C6H4BClF3AsO2 (space group C2/c, No. 15) by HSE06+D3 -> calculated smallest direct gap 3.843 eV, hole effective mass (harmonic mean over directions) 4.132 mₑ
Sn4SiGe3 (space group R3m, No. 160) by hybrid DFT (HSE06) -> calculated E_gap 0.00 eV
RbAgC2 (space group P42/mmc) by hybrid DFT (HSE06) -> calculated smallest direct gap 3.800 eV, G_VRH 11.41 GPa, VRH Young's modulus 29.67 GPa, C11 138.8 GPa, C12 4.62 GPa, C13 5.91 GPa
LaHBrI (space group P-3m1, No. 164), cell parameters taken from YHBrI by rev-vdW-DF2 -> G_VRH 21.87 GPa, VRH Young's modulus 56.66 GPa, C11 113.4 GPa, C12 39.95 GPa, C13 20.67 GPa
C8H26Al2N4 (space group P-1, No. 2), at a pressure of 1.5 GPa by rVV10 -> average volume per atom 7.5 Å3/atom
MnRhCoGe (space group F-43m) by DFT (PBEsol) -> total magnetic moment per atom 1.25 μ_B/atom; vs measured: saturation moment per atom = 1.225 μB (LiMgPdSn-type (Y-type) cubic Heusler, 5 K, vibrating sample magnetometry up to 50 kOe)
Mn2CuAl2Ga (space group I4/mmm, No. 139) by PET-OMat-S (machine-learned potential) -> G_VRH 64.75 GPa, VRH Young's modulus 166.8 GPa, C11 207.7 GPa, C12 92.41 GPa, C13 107.3 GPa, C33 157.2 GPa
MnPt2Ni5 (space group Cmmm, No. 65), cell parameters taken from MnFe2Ni5 by SCAN -> total magnetic moment per atom 0.96 μ_B/atom